Simulation summary

Calculations on GaIn2SeTe2 (P3m1) (-3% equibiaxial strain in (0001)) with PET-OMAD-S (machine-learned potential) yield a volume of 25.4 Å³ per atom. Calculations on Ga7Te10 (R32) (-2% biaxial strain in the (0001) plane) with PBE yield a volume of 32.3 Å³ per atom. Experimentally, unstrained Ga7Te10 (R32) has a volume of 31.10 Å³/atom (diffraction). Calculations on Co2P2ReW (Pmn21) with PBE yield a volume of 12.1 Å³ per atom. With PBEsol, we obtain for F6RbSb (R-3) (-2.4% equibiaxial strain in (10-10)) a volume of 15.9 Å³ per atom. With r2SCAN, we obtain for BaO3Ta (Pm-3m) a volume of 13.7 Å³ per atom. With r2SCAN, we obtain for HfO7Sr3Ti (I4mm) (+2.4% equibiaxial strain in (001)) a volume of 14.3 Å³ per atom. With LDA, we obtain for ordered Hf0.25Ti0.75O2 (P2/m) (-0.5% equibiaxial strain in (100)) a volume of 10.6 Å³ per atom. Calculations on fluorite-type CoSi2 (Fm-3m) with PW91 yield a volume of 13.0 Å³ per atom. In experiments on CoSi2 (Fm-3m), the volume is 12.87 Å³/atom (diffraction). With PBE, we obtain for Sn2Si3Ge5 (Imm2) (-2% biaxial strain in the (001) plane) a volume of 24.2 Å³ per atom. With RPBE, we obtain for Hf3N4Nb (R-3m) (-1% equibiaxial strain in (0001)) a volume of 11.6 Å³ per atom. Calculations on MgHgSeTe (R3m) with r2SCAN yield a volume of 31.0 Å³ per atom. With PBE, we obtain for AlB2N2P (P3m1) a volume of 9.7 Å³ per atom. With LDA, we obtain for S4SnV (P-3m1) (uniaxial [1-100] strain of -1%) a volume of 18.7 Å³ per atom. With LAK, we obtain for cubic Na3S4Sb a volume of 23.5 Å³ per atom. Experimentally, Na3S4Sb (P-421c) has a volume of 23.39 Å³/atom (diffraction). Calculations on NiSn2Zn (P-3m1) (-1.5% equibiaxial strain in (11-20)) with PET-OMat-S (machine-learned potential) yield a volume of 19.4 Å³ per atom. Calculations on defect chalcopyrite ZnGa2S4 (I-4) with PBEsol yield a volume of 20.4 Å³ per atom. Calculations on CNNb2 (R-3m) (uniaxial [0001] strain of -0.8%) with PBE yield a volume of 11.1 Å³ per atom. With PBEsol, we obtain for GaSn2 (P2) a volume of 24.2 Å³ per atom. With MACE-MPA-0 (machine-learned potential), we obtain for AlBa2O6Ta (P4/mmm) (-1% equibiaxial strain in (001)) a volume of 13.3 Å³ per atom. With r2SCAN, we obtain for ordered Sn0.25Si0.75O2 (C2/m) (+0.5% equibiaxial strain in (100)) a volume of 8.8 Å³ per atom. With LDA, we obtain for ordered Zr0.5Ti0.5O2 (Cmmm) (+1.6% equibiaxial strain in (100)) a volume of 11.5 Å³ per atom. Calculations on MoRe (R-3m) with PBE yield a volume of 15.5 Å³ per atom. Calculations on AsGaInSb (Pmm2) (-0.8% equibiaxial strain in (100)) with PET-OMat-S (machine-learned potential) yield a volume of 29.5 Å³ per atom. With optB88-vdW, we obtain for GeSi3O8 (C2) a volume of 13.9 Å³ per atom. With PET-OMAD-S (machine-learned potential), we obtain for rutile HfO2 (P42/mnm) (started as rutile) a volume of 12.4 Å³ per atom. In experiments on HfO2 (P21/c), the volume is 11.53 Å³/atom (diffraction). With PET-MAD-S 1.6 (machine-learned potential), we obtain for Cl2F4K2W (P4/mmm) (remark: doubtful: it relaxed to a cell whose proportions differ from the given one's by over 8%) a volume of 20.8 Å³ per atom. Calculations on Co4Si16Sm3 (I4/mmm) with PBE yield a volume of 16.2 Å³ per atom. With PBE, we obtain for SrSnTi2O6 (P4/mmm) a volume of 12.3 Å³ per atom. Calculations on Al2As3In4P3 (Pmm2) with PBEsol yield a volume of 24.9 Å³ per atom. With PBE, we obtain for AgRuTiW (P4mm) a volume of 16.2 Å³ per atom. Calculations on Ca2CoO8V2 (Cmce) with PBE+U yield a volume of 13.5 Å³ per atom. With MACE-MPA-0 (machine-learned potential), we obtain for MnGeO3 (R3c) (-1.2% biaxial strain in the (0001) plane) a volume of 10.5 Å³ per atom. Experiment gives unstrained MnGeO3 (Pbca) a volume of 12.07 Å³/atom (diffraction).